{"compound": "rhombohedral Li3 S8 Sc3 Ti1", "space_group": "R3̄m", "method": "r2SCAN", "electron band mass [mₑ]": 1.30}
{"compound": "monoclinic C₃H₁₈ClLaNO₁₃P₃", "space_group": "Cc", "method": "r2SCAN+rVV10", "C11 [GPa]": 72.2, "C12 [GPa]": 9.0, "C13 [GPa]": 24.8, "C22 [GPa]": 43.0, "C23 [GPa]": 16.8, "C33 [GPa]": 65.5}
{"compound": "NaPbYCl6", "space_group": "P-31c", "method": "r2SCAN+rVV10", "electron effective mass mn* (density of states) [mₑ]": 2.6, "effective density of states in the conduction band at 300 K [per cm³]": 1.1e+20, "gap to the next-higher conduction band [eV]": 0.15, "mh* [mₑ]": 0.84, "density of states effective mass of holes [mₑ]": 0.79, "effective valence band density of states (300 K) [per cm³]": 1.8e+19}
{"compound": "monoclinic K3 Np1 S6 Y2", "space_group": "C2/m", "method": "r2SCAN+rVV10", "ΔE_hull [meV atom⁻¹]": 2, "cohesive energy [eV atom⁻¹]": 5.02, "D_calc [g cm⁻³]": 3.85, "formation energy per atom including spin-orbit coupling [eV atom⁻¹]": -2.100}
{"compound": "monoclinic Ca5 Co1 O6", "space_group": "C2/m", "method": "r2SCAN+U", "formation energy from the elements [eV atom⁻¹]": -2.91}
{"compound": "Y3Rh4Ge4", "space_group": "Immm", "method": "r2SCAN", "number of 4p electrons per germanium atom in filled states": 2.9, "DOS-weighted average of E − EF over occupied Ge 4p states [eV]": -3.39}
{"compound": "4H-strontium manganite", "measured": "bulk modulus = 136 GPa (4-layer polytype, powder, compression in nitrogen medium to 40 GPa)", "method": "r2SCAN+U", "first-order pressure coefficient of the electronic gap [meV/GPa]": 18.8, "theoretical volumetric deformation potential of the energy gap [eV]": -2.62, "theoretical direct band gap deformation potential ∂Eg,dir/∂ln V [eV]": -2.62, "d ln μ/d ln V of the magnetic moment μ": 0.40, "B [GPa]": 140}
{"compound": "Zn2SnF6", "space_group": "P-31m", "method": "r2SCAN shifted to the HSE06 gap", "absorption threshold for vertical transitions at α = 1 μm⁻¹ [eV]": 4.93, "theoretical excess of the optical onset over the energy gap [eV]": 0.45, "absorption threshold for vertical transitions at α = 10 μm⁻¹ [eV]": 5.27, "direct absorption coefficient at 589 nm [per μm]": 0.00, "ideal PCE at 0.5 μm absorber thickness (direct transitions only) [%]": 0.0}
{"compound": "orthorhombic Co1 Fe1 Y1", "space_group": "Imma", "method": "r2SCAN", "colour parameter L*": 80, "CIE a*": 1, "b* coordinate in CIELAB colour space": 2, "C* (CIELAB color)": 2}
{"compound": "AgUBr6", "space_group": "C2", "method": "r2SCAN+rVV10", "formation energy from the elements [eV atom⁻¹]": -1.19}
{"compound": "C5H9NO6S", "space_group": "P-1", "method": "r2SCAN+rVV10", "electron effective mass mn* (density of states) [mₑ]": 6.2, "effective density of states in the conduction band at 300 K [per cm³]": 3.9e+20, "gap to the next-higher conduction band [eV]": 0.28, "mh* [mₑ]": 9.7, "density of states effective mass of holes [mₑ]": 6.8, "effective valence band density of states (300 K) [per cm³]": 4.5e+20}
{"compound": "TaIrSi", "space_group": "P21/m", "method": "r2SCAN", "Ta 5d projected DOS at the Fermi level (states/eV per Ta atom)": 0.55, "Ir 5d projected DOS at the Fermi level (states/eV per Ir atom)": 0.26, "Si 3p projected DOS at the Fermi level (states/eV per Si atom)": 0.060}
{"compound": "orthorhombic Ba2 Ga3 Sn1", "space_group": "Pmm2", "method": "r2SCAN", "Ba 5d projected DOS at the Fermi level (states/eV per Ba atom)": 0.62, "Ga 4s projected DOS at the Fermi level (states/eV per Ga atom)": 0.007, "Ga 4p projected DOS at the Fermi level (states/eV per Ga atom)": 0.32, "Sn 5s projected DOS at the Fermi level (states/eV per Sn atom)": 0.009, "Sn 5p projected DOS at the Fermi level (states/eV per Sn atom)": 0.16}
{"compound": "Zr6CrSb2", "space_group": "P-62m", "method": "r2SCAN", "Zr–Cr nearest-neighbor distance [Å]": 2.68, "Zr–Sb nearest-neighbor distance [Å]": 3.00}
{"compound": "cubic Ga1 Mn6 N2 Ni1", "space_group": "Fm3̄m", "method": "r2SCAN", "C11 [GPa]": 291, "C12 [GPa]": 75.2, "C44 [GPa]": 85.2}
{"compound": "orthorhombic Br1 I2 Tl3", "space_group": "Immm", "method": "r2SCAN+SOC", "spin-splitting energy ΔE (VB) [meV]": 0.00, "linear spin-splitting coefficient for holes [eV Å]": 0.00, "SOC-induced conduction-band spin splitting [meV]": 0.00, "CB spin-splitting coefficient α [eV Å]": 0.00}
{"compound": "LaCu3Co4O12", "space_group": "Im-3", "method": "r2SCAN+U", "Cu–O nearest-neighbor distance [Å]": 1.86, "Co–O nearest-neighbor distance [Å]": 1.92, "La–O nearest-neighbor distance [Å]": 2.57}
{"compound": "monoclinic As2 Ba4 Br1 Cl1", "space_group": "P2/m", "method": "r2SCAN+rVV10", "electron m* at 2° relative to the a–b plane normal [mₑ]": 0.45, "electron effective mass me* along the b direction [mₑ]": 0.47, "electron effective mass in a direction tilted 2 degrees from the a axis [mₑ]": 0.48}
{"compound": "tetragonal Au8 Cu4 Y1", "space_group": "I4/mmm", "method": "r2SCAN", "ħω_p [eV]": 5.03, "root-mean-square Fermi velocity [×10⁵ m/s]": 7.49, "resistivity–mean free path product (ρλ) [×10⁻¹⁶ Ω m²]": 15.5, "plasma frequency along the direction where it is lowest [eV]": 4.48, "Drude plasma energy (maximum over directions) [eV]": 5.28, "best-axis ρλ [×10⁻¹⁶ Ω m²]": 14.6}
{"compound": "orthorhombic Ga1 Ge3 La4", "space_group": "Pmm2", "method": "r2SCAN", "gallium electric field gradient (Vzz) [×10²¹ V/m²]": -5.83, "Ga-site field-gradient asymmetry parameter": 0.91, "modulus of the gallium nuclear quadrupole coupling e²Qq/h [MHz]": 24.1, "highest Ga NQR frequency [MHz]": 13.6}
{"compound": "monoclinic I6 Na1 Rb2 V1", "space_group": "C2/m", "method": "r2SCAN+U+rVV10", "magnetic moment per atom [μ_B/atom]": 0.20}
{"compound": "rhombohedral Ir1 Ni1 Sr2 Zn6", "space_group": "R3̄m", "method": "r2SCAN", "ħω_p [eV]": 2.76, "root-mean-square Fermi velocity [×10⁵ m/s]": 3.87, "resistivity–mean free path product (ρλ) [×10⁻¹⁶ Ω m²]": 27.3, "plasma frequency along the direction where it is lowest [eV]": 2.70, "Drude plasma energy (maximum over directions) [eV]": 2.88, "best-axis ρλ [×10⁻¹⁶ Ω m²]": 25.5}
{"compound": "monoclinic Ga2 In4 Sr3", "space_group": "C2/m", "method": "r2SCAN", "ħω_p [eV]": 2.64, "root-mean-square Fermi velocity [×10⁵ m/s]": 4.80, "resistivity–mean free path product (ρλ) [×10⁻¹⁶ Ω m²]": 35.7, "plasma frequency along the direction where it is lowest [eV]": 2.04, "Drude plasma energy (maximum over directions) [eV]": 3.33, "best-axis ρλ [×10⁻¹⁶ Ω m²]": 22.2}
{"compound": "monoclinic F7 La1 Zr1", "space_group": "P2₁", "method": "r2SCAN shifted to the HSE06 gap", "absorption threshold for vertical transitions at α = 1 μm⁻¹ [eV]": 8.69, "theoretical excess of the optical onset over the energy gap [eV]": 0.09, "absorption threshold for vertical transitions at α = 10 μm⁻¹ [eV]": 9.00, "direct absorption coefficient at 589 nm [per μm]": 0.00, "ideal PCE at 0.5 μm absorber thickness (direct transitions only) [%]": 0.0}
{"compound": "orthorhombic Ba1 La1 Mg10", "space_group": "Pmmm", "method": "r2SCAN", "mean Ba Bader volume [Å^3]": 33.0, "mean La Bader volume [Å^3]": 31.6, "mean Mg Bader volume [Å^3]": 26.8}
{"compound": "orthorhombic As1 Cd1 P1 Sr2", "space_group": "Cmc2₁", "method": "r2SCAN+rVV10", "Cd–As nearest-neighbor distance [Å]": 2.68, "Cd–P nearest-neighbor distance [Å]": 2.73, "Sr–As nearest-neighbor distance [Å]": 3.04}
{"compound": "monoclinic Au2 Cu8 Ge1", "space_group": "C2/m", "method": "r2SCAN", "colour parameter L*": 86, "CIE a*": 0.00, "b* coordinate in CIELAB colour space": 6, "C* (CIELAB color)": 6}
{"compound": "cubic Ca4 Ni1", "space_group": "Pm3̄m", "method": "r2SCAN", "Ca 3d projected DOS at the Fermi level (states/eV per Ca atom)": 0.51, "Ni 3d projected DOS at the Fermi level (states/eV per Ni atom)": 0.21}
{"compound": "Rb3Mg2H7", "space_group": "I4/mmm", "method": "HSE06", "theoretical direct gap Eg^dir [eV]": 4.69, "theoretical SOC-corrected band gap [eV]": 4.25}
{"compound": "monoclinic Ag2 As1 S2", "space_group": "C2/m", "method": "r2SCAN", "unscreened Drude plasma energy [eV]": 2.32, "lowest bare plasma energy over all polarisations [eV]": 0.41, "position of the lowest plasmon resonance [eV]": 16.86, "fraction of incident sunlight absorbed by an opaque specimen [%]": 68, "visible transmittance T_vis at a film thickness of 10 nm [%]": 68, "bandwidth of hyperbolic dispersion [eV]": 0.87}
{"compound": "tetragonal Au3 Sn4 Sr2 Zn1", "space_group": "P4̄m2", "method": "r2SCAN", "ρ × λ (worst axis) [×10⁻¹⁶ Ω m²]": 30.7}
{"compound": "rhombohedral Cu1 O8 Pt3", "space_group": "R3̄m", "method": "r2SCAN+rVV10", "d ln μ/d ln V of the magnetic moment μ": 0.32, "B [GPa]": 55.0}